Calculated properties

compound  symmetry  system  theory  remark  result  expt.
GdRbCl4  P2/c  -  r2SCAN+rVV10  the magnetic order is undecided  maximum local magnetic moment 6.93 Bohr magnetons; μ_0M_s 0.00 T; min(E_non-FM) − EFM 0.0 meV per magnetic atom  -
TiCs2F6  Fm-3m  -  r2SCAN+rVV10  -  maximum zone-center phonon frequency without the nonanalytic correction 594 cm-1; position of the strongest Raman peak between 120 and 400 cm⁻¹ 280 cm-1; absolute Raman efficiency of the dominant line in the 120–400 cm⁻¹ window 45.1 10⁻⁹ per cm and steradian; Raman efficiency summed over all non-longitudinal modes between 120 and 400 cm⁻¹ 45.1 10⁻⁹ per cm and steradian; integrated intensity of the strongest Raman peak between 120 and 400 cm⁻¹ relative to the whole spectrum 36 %  -
LiNiAs  R-3m  -  r2SCAN, for the best-conducting or the mean polarisation  -  lowest plasmon energy ħω_p (highest-conductivity or averaged polarization) 16.98 eV  -
Li4BH4I3  P6_3mc  -  r2SCAN  -  formation enthalpy -0.87 eV per atom  -
beta-HfSrS3  -  -  r2SCAN  -  V/N 22.8 Å3/atom  -
Fe3NiN  Pm-3m  -  r2SCAN  -  net spin moment 1.77 μB/atom  saturation moment per atom = 1.43 μB (powder)
GaS  R-3m  -  r2SCAN+rVV10 with independent particles and HSE06's gap, where absorption reaches 1 per μm  by direct transitions alone, 0.37 eV above the indirect gap  E(α = 1 μm⁻¹) 2.78 eV  -
Bi2GeTe4  R-3m  -  rev-vdW-DF2  -  V/N 33.1 Å3/atom  volume = 29.61 Å³/atom (diffraction)
InMg3  Cmmm  -  r2SCAN  -  ρ 3.44 g/cm3; E_coh 1.96 eV per atom; total DOS at the Fermi energy 0.363 per eV per atom  -
K2Ge2O3  R-3m  -  HSE06  -  calculated min. direct gap 2.14 eV; ρ 3.43 g/cm3  -
BaAlGeH  P3m1  -  r2SCAN+rVV10  -  calculated Kane parameter Ep for the transition across the lowest direct bandgap 1.14 eV  -
PdSrGe3  I4mm  -  r2SCAN  -  bandwidth of hyperbolic dispersion 0.00 eV; C* 4; L* 75; redness (a*) 3; b* -3; lowest plasma energy ħω_p over all polarisations 4.13 eV  -
BiTl2HgAu2  R3m  -  r2SCAN  -  V/N 27.1 Å3/atom  -
BiBa2KO  P4/mmm  -  PBEsol, at 300 K with vibrations  -  atomic volume at 300 K with phonon contributions (PBEsol) 31.11 Å3/atom  -
AlTm2B6  Pbam  element: Al  r2SCAN  -  average Al 2p3/2 screening shift 0.44 eV  -
ilmenite-type TiZnO3  -  -  HSE06  -  calculated min. direct gap 4.79 eV  band gap = 3.06 eV
Ti5AlC3H  P3m1  -  r2SCAN+rVV10  -  ρ 4.33 g/cm3; formation energy ΔEcp relative to the most competing phases 21 meV/atom; E_coh 6.24 eV per atom; total DOS at the Fermi energy 0.47 per eV per atom  -
GaTlCl4  I4_1/a  -  an optimally tuned hybrid (PBE-based)  -  tuned fraction of short-range exact exchange 44.5 %; ⟨r²⟩ − ⟨r⟩² of the Wannier function used for tuning 1.34 Å²  -
Ga2Zn7H2Te9  Amm2  -  r2SCAN  -  calculated band-gap energy 1.85 eV  -
LaAg2Si2  I4/mmm  -  r2SCAN  -  V/N 19.8 Å3/atom  volume = 19.63 Å³/atom (diffraction)
UBi2O6  P-3m1  -  r2SCAN  -  formation enthalpy -2.21 eV per atom  -
YScP  Pnma  -  PBEsol  -  formation enthalpy -1.15 eV per atom  -
BiLiO2  P2/c  -  DD-r2SCANH with spin-orbit coupling  -  excess of the smallest direct bandgap over the fundamental bandgap at the DD-r2SCANH level 0.07 eV  -
MoTiHg3O2F8  Pc  -  r2SCAN with independent particles and HSE06's gap, at 589 nm  -  refractive-index anisotropy Δn at 589 nm (when below the direct energy gap) 0.607; refractive index n at 589 nm (below the direct band gap) 2.14  -